When ordered Hf0.8Zr0.2N (#87) is calculated with r2SCAN, the formation energy is -1.99 eV per atom.
When Cd7S3Se2Te2 (Imm2) is calculated with SevenNet-l3i5 (machine-learned potential), the formation energy is -0.57 eV per atom.
When Cd2ZnS2Se (#44) is calculated with vdW-DF-cx, the formation energy is -0.68 eV per atom.
We ran vdW-DF2 on SrPbHf2O6 (#121) (remark: doubtful: it includes the strain energy of another functional's geometry) and found that its formation energy is -3.30 eV per atom.
We ran r2SCAN on Li2SnTeO6 (#146) and found that its formation energy is -1.79 eV per atom.
When Sn2C5Si (R3m) is calculated with r2SCAN, the formation energy is 1.08 eV per atom.
We ran WC on ZrW2MoN4 (P3m1) (remark: doubtful: it includes the strain energy of another functional's geometry) and found that its formation energy is -0.72 eV per atom.
When ScPb2BiO6 (#38) is calculated with MACE-MPA-0 (machine-learned potential), the formation energy is -1.75 eV per atom.
When NbWSe4 (#164) is calculated with LDA (remark: doubtful: it includes the strain energy of another functional's geometry), the formation energy is -0.74 eV per atom.
When LaZn5 (#191) is calculated with PBE, the formation energy is -0.30 eV per atom. In the lab, it shows a formation enthalpy of -188.4 kJ/mol, or -0.3254 eV/atom (powder, 298 K, solution calorimetry in liquid tin).
When CuFeOTe (#156) is calculated with revPBE (remark: not the ground state; doubtful: it includes the strain energy of another functional's geometry), the formation energy is -0.25 eV per atom.
When Al4SbAs2P (#111) is calculated with PET-OMAD-S+D3(BJ) (machine-learned potential), the formation energy is -0.28 eV per atom.
When HfNbSiGeO8 (#119) is calculated with PBE (remark: doubtful: it includes the strain energy of another functional's geometry), the formation energy is -2.51 eV per atom.
When HfTiV2Si4 (Pm) is calculated with PBE (remark: doubtful: it includes the strain energy of another functional's geometry), the formation energy is -0.56 eV per atom.
When Ta2W3CrC6 (#8) is calculated with PBE (remark: doubtful: it includes the strain energy of another functional's geometry), the formation energy is -0.15 eV per atom.
We ran MACE-MPA-0 (machine-learned potential) on CuScO2 (P4/mmm) and found that its formation energy is -1.97 eV per atom.
When Cs2Pb2Cl3I3 (#115) is calculated with MACE-MPA-0 (machine-learned potential), the formation energy is -1.36 eV per atom.
We ran RPBE on ScYN2 (#123) and found that its formation energy is -1.57 eV per atom.
We ran PET-OMAD-S (machine-learned potential) on ordered Sn0.25Si0.25Ge0.5 (#156) (P3m1 atomic arrangement with 17% mixed pairs) and found that its formation energy is 0.07 eV per atom.
We ran PET-OMat-S (machine-learned potential) on Heusler Ni2MnIn and found that its formation energy is -0.11 eV per atom. Experiment gives it a formation enthalpy of -97.99 kJ/mol (298 K, direct reaction calorimetry).
When BaScGeH (P-6m2) is calculated with PBEsol, the formation energy is -0.60 eV per atom.
We ran MACE-MPA-0 (machine-learned potential) on La2O3 (lanthanum oxide) (#60) and found that its formation energy is -3.56 eV per atom. Experiment gives La2O3 (P-3m1) a formation enthalpy of -1790 kJ/mol, or -3.72 eV/atom (298 K, thermochemical tables).
When Au4Cu5Sn3 (#156) is calculated with PBEsol, the formation energy is 0.01 eV per atom.
When In3ClBr2 (#187) is calculated with LDA, the formation energy is -0.84 eV per atom.